First-principles data

[LAK] magnesium scandium nitride MgSc2N [#194]: computed energy gap = 0.00 eV
[HSEsol+SOC] La2PdZnAs2O2 [#115], +1.6% strain along the [100] axis, no transverse cell relaxation: computed energy gap = 0.00 eV
[WC] calcium scandium tantalum oxide Ca2ScTaO6 [#123]: computed energy gap = 2.83 eV
[DFT-HSE06] tin silicide SnSi5 [#119], +3% [001] uniaxial strain: computed energy gap = 0.77 eV
[evGW0@r2SCAN] BSi2As [#122], biaxial ε∥ = +0.75%, (001) plane: computed energy gap = 0.65 eV
[DFT-HSE06] perovskite KMgF3 [Pm-3m]: computed energy gap = 9.46 eV
[DFT-PBEsol] Ti5Pd [Cmmm], +2% uniaxial strain along [100]: computed energy gap = 0.00 eV
[mTASK] InGa2BP4 [#160]: computed energy gap = 0.76 eV
[DFT-PBEsol] MgZn3O4 [R-3m]: computed energy gap = 1.51 eV; vs expt.: MgZn3O4 (alloy, P63mc): band gap = 3.83 eV (film, optical absorption)
[DFT-r2SCAN] NbWAu2 intermetallic [#47]: computed energy gap = 0.00 eV
[MN12-SX] RuPSe [#14], (001) plane strained biaxially by +2.25%, remaining dimensions unchanged: computed energy gap = 0.99 eV
[MS-PBEl] TiNbRu4Rh2Al4 [#12]: computed energy gap = 0.00 eV
[HISS] AlPt intermetallic [#123]: computed energy gap = 0.00 eV; vs expt.: AlPt (cubic chiral B20 (FeSi type), P213): band gap = 0 eV (metallic, no gap)
[HSE03] BaGaBO3F2 [P63/m], on the lattice of BaAlBO3F2: computed energy gap = 7.06 eV
[DFT-r2SCAN] SrAlInSnO6 [R3]: computed energy gap = 3.50 eV
[DFT-HSE06] strontium cadmium oxide Sr2Cd3O5 [#71] (remark: doubtful): computed energy gap = 0.82 eV
[DFT-PBEsol] barium hexafluoroplumbate(IV) [#148]: computed energy gap = 3.30 eV
[HISS] strontium zirconium aluminum oxide Sr2ZrAlO6 [#225]: computed energy gap = 0.00 eV
[rVV10] PdSeO3 [P21/m], -1.6% biaxial strain in the (001) plane: computed energy gap = 0.97 eV; vs expt.: PdSeO3 (P21/m): optical gap = 2.71 eV (nanostructure, 2 layers, UV-vis absorption)
[DFT-HSE06] VSeTe [#12]: computed energy gap = 0.00 eV
[r2SCANh] magnesium zinc cadmium oxide MgZn2Cd4O7 [#44]: computed energy gap = 1.30 eV
[vdW-DF2] Al2BNP2 [#8]: computed energy gap = 0.89 eV
[PBE0] copper indium gallium telluride Cu2InGaTe4 [#82], biaxial ε∥ = +1.5%, (110) plane: computed energy gap = 1.54 eV; vs expt.: Cu2InGaTe4 (alloy, I-42d): band gap = 1.27 eV (film, optical absorption)
[r2SCAN+D3(BJ)] SrCdAsI [#166], biaxial ε∥ = -1%, (0001) plane: computed energy gap = 1.21 eV